Computed values

Compound, Space group, Method, V/N [A^3/atom], observed
CoHf₄Pt, #97, DFT (r2SCAN), 19.0, -
TiIr4Zn2In, P4/mmm, DFT (r2SCAN), 14.6, -
AgInLa₃, #63, DFT (r2SCAN), 31.6, -
Pt(NH₃)₂(OH)Cl·H₂O, #14, r2SCAN+rVV10, 9.5, -
AlAu₂, #36, DFT (r2SCAN), 16.8, -
AlPt₅, #65, DFT (r2SCAN), 14.9, -
YPd3Ge2, P63/mmc, DFT (r2SCAN), 17.4, -
IrNbTa₁₄, #65, DFT (r2SCAN), 17.7, -
LaAgP2Se6, P-31c, r2SCAN+rVV10, 27.1, -
Fe₂K₉S₇, #198, r2SCAN+rVV10, 27.4, -
Mn2TiAl, P4/mmm, DFT (r2SCAN), 14.7, -
Au₂Fe, #12, DFT (r2SCAN), 15.9, -
Mo₃Ta₄Ti₄, #12, DFT (r2SCAN), 16.9, -
RbS₃Tl, #4, r2SCAN+rVV10, 29.9, -
Ce₂S₂Te, #164, r2SCAN+rVV10, 29.2, -
SrHgF5, C2/c, DFT (r2SCAN), 18.9, -
SrYMg2, P4/mmm, DFT (r2SCAN), 31.6, -
Al₅Ba₄GeSr, #187, DFT (r2SCAN), 30.6, -
BaGe₃Mg₄, #123, DFT (r2SCAN), 23.4, -
Ba₂Ca₃Rh₂, #12, DFT (r2SCAN), 32.7, -
Sr3SbAs, Pmmn, r2SCAN+rVV10, 35.1, -
Am₂BaK₂O₇, #139, DFT (r2SCAN), 16.9, -
AlMg₂Pt₄Si₃, #115, DFT (r2SCAN), 16.4, -
C₂H₉N₅O₇, #2, r2SCAN+rVV10, 8.1, "volume 8.56 Å³/atom (173 K, diffraction)"